Computed values

trigonal FeYTeO6 (P-31c); PBE+U; formation energy: -2.4 eV/atom
tetragonal Sn2Hf2PI (P4mm); DFT-r2SCAN; formation energy: -0.3 eV/atom
HfTiO4 (P-4m2); DFT-PBE; formation energy: -3.1 eV/atom; vs experimental value: HfTiO4 (orthorhombic alpha-PbO2 type, disordered, Pbcn): formation enthalpy = -2034 kJ/mol, or -3.513 eV/atom (powder, 298 K, oxide-melt solution calorimetry with tabulated oxide enthalpies)
delta-tungsten mononitride; DFT-PBEsol; formation energy: -0.3 eV/atom; vs experimental value: formation enthalpy = -24.5 kJ/mol, or -0.127 eV/atom (δ, WC-type, 298 K)